Calculated properties

compound; symmetry; case; functional; remark; result; experimental value
Au3In3N2Bi2; P4mm; -; PBEsol; -; formation energy 0.46 eV/atom; -
1T-HfS₂; -; -; r2SCAN+rVV10; -; volume 22.3 Å³/atom; -
GeSc₂SeTe₃; Imm2, #44; -; PBEsol; -; formation energy -0.89 eV/atom; -
L10 AgAu; -; +0.5% biaxial strain in the (100) plane; EAM (force field); without LO-TO splitting; highest zone-center phonon frequency 154 cm-1; -
InTaS₂; P6₃/mmc, #194; -; PBEsol; doubtful: it includes the strain energy of another functional's geometry; formation energy -0.92 eV/atom; -
Nb₂SrC₂; P2/m, #10; -; r²SCAN; -; calculated band gap 0.00 eV; -
CrV₂O₆; I-42m, #121; -; PBE; -; formation energy -1.92 eV/atom; -
cubic ZrBaO₃; -; +0.5% uniaxial strain along [111]; PBE; without LO-TO splitting; highest zone-center phonon frequency 469 cm-1; unstrained ZrBaO3 (cubic perovskite, Pm-3m): highest zone-centre phonon 520 cm⁻¹ (ceramic, IR spectroscopy)
cubic NbKO₃; -; -; PBEsol; -; "lattice constant a 3.986 Å; density 4.720 g/cm³; mean distance to the nearest neighbour 2.158 Å; shortest distance from K to its first shell of neighbours 2.819 Å; longest distance from K to its first shell of neighbours 2.819 Å"; a = 4.018 Å (cubic perovskite), density 4.634 g/cm³ (cubic perovskite, calculated from crystal structure)
AlIn₂Sb₃; P3m1, #156; -; PBE; without LO-TO splitting; highest zone-center phonon frequency 300 cm-1; -
W7Mo; P-4m2; +1% uniaxial strain along [110]; PET-MAD-S 1.6 (machine-learned potential); -; "energy relative to the unstrained cell 1.357 meV/atom; uniaxial stress, positive in tension 2.711 GPa"; -
FeBN₂; P-6m2, #187; -; rVV10; -; formation energy 0.02 eV/atom; -
ottemannite Sn₂S₃; -; +1% biaxial strain in the (010) plane; rVV10; without LO-TO splitting; highest zone-center phonon frequency 292 cm-1; -
GeSi₃O₈; P2/m, #10; -; GW (G0W0@PBE); -; calculated smallest direct gap 6.724 eV; -
Al₂Se₂ClBr; Pmm2, #25; -; PBE+D3(BJ); -; "lowest optical phonon at the zone centre (negative if imaginary) 64.57 cm⁻¹; mean electronic relative permittivity 5.620; long-wavelength refractive index (mean over directions) 2.371"; -
HfNbGe2O8; I-4; -; PBE; -; "density 7.198 g/cm³; mean distance to the nearest neighbour 1.877 Å; lattice constant a 4.916 Å; lattice constant c 10.40 Å; mean distance from the Nb site to its 8 nearest neighbours 2.165 Å"; -
Zn₂Cd₅S₇; R3m, #160; -; PBEsol; -; formation energy -0.65 eV/atom; -
GeSi₉; I-4, #82; -2.4% biaxial strain in the (001) plane; MACE-MPA-0 (machine-learned potential); -; "energy relative to the unstrained cell 9.478 meV/atom; mean in-plane stress, positive in tension -3.086 GPa"; -
AlGaBN₃; P6₃mc, #186; -; PBE+D3(BJ); doubtful; mean electron effective mass 0.86 m_e; -
CuPb₂Tl₂O₆; I4/mmm, #139; at 7.5 GPa; LDA; -; density of states within about 0.4 eV of the Fermi level 0.121 states/eV per atom; -
Sn₂NiPdAg₄; P-4m2, #115; +1.5% shear strain between [001] and [110]; PBEsol; -; "mean distance to the nearest neighbour 2.736 Å; shortest distance from Ag to its first shell of neighbours 2.761 Å; longest distance from Ag to its first shell of neighbours 3.035 Å"; -
BiInO₂; P4mm, #99; -; MACE-MPA-0 (machine-learned potential); without LO-TO splitting; highest zone-center phonon frequency 374 cm-1; -
ZnCdAsBr; R3m, #160; -; PET-MAD-S 1.6+D3(BJ) (machine-learned potential); -; formation energy -0.42 eV/atom; -
Cr₂InAgO₈; I-4, #82; +1.6% biaxial strain in the (001) plane; PBE; doubtful; "energy relative to the unstrained cell 2.066 meV/atom; mean in-plane stress, positive in tension 1.784 GPa"; -